Simulation summary

Formula  Symmetry  System  Method  Result  lab value
Li₄Ga₃Si₃O₁₂Cl sodalite  -  -  r2SCAN+rVV10  lowest optical vibration at Γ 97 cm⁻¹; highest vibration at Γ, with the longitudinal shift 1020 cm⁻¹  -
CaAl2Si2-type BaMg₂As₂  P3̄m1  temperature: 300, bands: hse06, carriers: electrons, doping: 19  derived from HSE06 and from r2SCAN's bands fitted to HSE06's (with spin-orbit coupling)  computed band gap with spin-orbit coupling 1.57 eV  -
SbOCl  P4/nmm  -  r2SCAN meta-GGA  volume 18.4 Å³/atom  SbOCl (P21/c): volume 22.66 Å³/atom (diffraction)
CePdGe  Pnma  -  r2SCAN meta-GGA  density 8.42 g/cm³; energy above competing phases 23 meV/atom; cohesive energy 4.95 eV/atom; states at Fermi level 1.07 per eV per atom  -
La3Te4  I-43d  -  PBEsol, quasi-harmonic to first order  mean linear thermal expansion at 300 K by PBEsol 15.2 10⁻⁶/K; mean linear thermal expansion from 300 to 1000 K by PBEsol 15.7 10⁻⁶/K; mean Grüneisen parameter at 300 K by PBEsol 1.96; thermal pressure coefficient at 300 K by PBEsol 2.63 MPa/K  Grüneisen parameter 1.76 (295 K, experimental thermodynamic value from Delaire et al. 2009)
orthorhombic scandium oxyiodide (ScOI)  Pmmn  -  r2SCAN meta-GGA  electron mass in the lightest direction 0.74 mₑ; density-of-states mass of the electrons 2.78 mₑ; electrons' distance to the next band at their edge 0.72 eV; electrons' least distance to the next band, among the states near their edge 0.64 eV; hole mass in the lightest direction 0.37 mₑ; density-of-states mass of the holes 3.76 mₑ  -
Lu6SbTe5  P-3m1  -  r2SCAN+rVV10  net moment 0.00 μB/atom  -
Li2Al3  I41/amd  -  r2SCAN meta-GGA  net moment 0.00 μB/atom  -
rhombohedral Li₄AgH₃  R3̄m  -  optB86b-vdW  energy of formation -0.37 eV/atom  -
monoclinic TlNbOBr₄  C2  -  vdW-DF-cx, at 0 K, by one route  spontaneous polarisation 16.0 μC/cm²  -
tetragonal ThSbSe  P4/nmm  -  r2SCAN+rVV10  density 9.02 g/cm³; energy above competing phases 17 meV/atom; cohesive energy 5.42 eV/atom; states at Fermi level 0.43 per eV per atom  -
orthorhombic La₂FeN₃  Immm  -  r2SCANh  band gap by r2SCANh 0.95 eV; excess of the least direct gap over the band gap by r2SCANh 0.22 eV  -
cubic Li₂CuAl  F4̄3m  -  r2SCAN meta-GGA  volume 13.6 Å³/atom  -
orthorhombic Ca₅Sn₂As₆  Pbam  -  r2SCAN meta-GGA  net moment 0.00 μB/atom  -
tetragonal Cs₂TlSbI₆  I4/m  -  G0W0 with spin-orbit coupling  computed band gap 1.48 eV  -
LaY  I41/amd  -  anisotropic Eliashberg theory in PBEsol  superconducting temperature by anisotropic Eliashberg theory 9.7 K  LaY (phase not stated): superconducting temperature 1.7 K
hexagonal Na₂Li₃Hg₃  P6₃/mcm  -  r2SCAN+rVV10  volume 22.0 Å³/atom  -
hexagonal ordered Ba₀.₅Sr₀.₅Pt  P6̄m2  -  r2SCAN meta-GGA  volume 29.1 Å³/atom  -
tetragonal chromium selenide bromide (CrSeBr)  I4₁md  -  r2SCAN+rVV10  density 5.09 g/cm³; energy above competing phases 7 meV/atom; cohesive energy 3.59 eV/atom  -
Bi2BrCl  Cm  element: Bi  r2SCAN with spin-orbit coupling  field gradient Vzz at Bi -152.73 10²¹ V/m²; asymmetry η of the gradient at Bi 0.00; quadrupole coupling of ²⁰⁹Bi 1558.4 MHz; frequency of ²⁰⁹Bi's highest NQR line 259.7 MHz  -
orthorhombic LiMnS₂  Pmmn  -  r2SCAN meta-GGA  net moment 0.00 μB/atom  -
rhombohedral Zr₂Ta₃Al  R3̄c  -  r2SCAN with the coupling to phonons  Sommerfeld coefficient γ in r2SCAN 28.09 mJ/(mol K²)  -
cubic Sc₂PtAu  Fm3̄m  -  r2SCAN meta-GGA  net moment 0.00 μB/atom  -
rhombohedral ordered Na₀.₅Li₀.₅F  R3m  -  r2SCAN meta-GGA  electronic permittivity 1.81  -